Ti2C (P-3m1, no. 164) by rMS-RPBEl (remark: doubtful: it includes the strain energy of another functional's geometry) => ΔE_f -0.65 eV atom⁻¹
D019 Fe3Ga, +1.6% biaxial strain in the (10-10) plane, other dimensions held by optB86b-vdW => D(E) averaged from about 0.2 eV below to about 0.2 eV above E_F 0.705 states/eV per atom, spin polarization near the Fermi level -10.59 %, largest local spin magnetic moment μ_spin 2.218 μB; vs measured: unstrained Fe3Ga (Fm-3m): ordered moment 2.5 μB (for Fe)
Cs6Br5Cl (P-62m) by AM05 (remark: doubtful: it includes the strain energy of another functional's geometry) => ΔE_f -1.83 eV atom⁻¹
MgLu2SnO6 (R-3, no. 148) by PBEsol => static ε_r 12.5
MgZn7O8 (P3m1, no. 156) by SevenNet-l3i5 (machine-learned potential) => V/N 12.4 Å³ per atom
S (P42/mnm, no. 136) by rVV10 => calculated electronic band gap 0.00 eV; vs measured: S (Fddd): band gap 2.5 eV
La2SeSCl2 (Pmn21, no. 31) by PBEsol => average electron effective mass 0.69 m0
RbCdBiBr3Cl3 (P1) by PBE0+SOC => calculated smallest direct gap 4.140 eV